Simulation summary

DFT-r2SCAN predicts that hexagonal NaNbO2 in P63/mmc has an ε(0) of 10.7.
r²SCAN+rVV10 predicts that LiZnBO3 in P-1 has an ε(0) of 12.4.
DFT-r2SCAN gives triclinic Ca3K2O10Si3 in P-1 an ε(0) of 8.1.
r²SCAN+rVV10 predicts that RbCdVSe4 in I-4 has an ε(0) of 11.5.
DFT-r2SCAN gives tetragonal MgNa2S4Si in I-42m an ε(0) of 11.8.
r²SCAN+rVV10 predicts that RbSc(SO4)2 in C2/m has an ε(0) of 6.7.
DFT-r2SCAN predicts that chalcopyrite copper gallium sulfide has an ε(0) of 9.8. When it is measured, the static permittivity is 8.5 (5 K, analysis of the exciton absorption edge).
r²SCAN+rVV10 gives monoclinic ordered LiBr0.5Cl0.5O2 in Cm an ε(0) of 4.7.
DFT-r2SCAN gives orthorhombic CdF3Na in Cmcm an ε(0) of 14.5.
r²SCAN+rVV10 predicts that monoclinic sodium trifluoroberyllate (NaBeF3) in C2/c has an ε(0) of 4.7.
DFT-HSE06 gives Li2ZrMoO6 in R3 an ε(0) of 31.3.
r²SCAN+rVV10 gives NaPF6 in P63 an ε(0) of 3.2.
DFT-r2SCAN predicts that CeP2O7 in Pca21 has an ε(0) of 9.3.
DFT-HSE06 gives monoclinic F2H12Mg7 in C2/m an ε(0) of 8.3.
r²SCAN+rVV10 gives orthorhombic BaHfSe3 in Pnma an ε(0) of 54.1.
DFT-r2SCAN gives cubic CuPZn in F-43m an ε(0) of 37.1.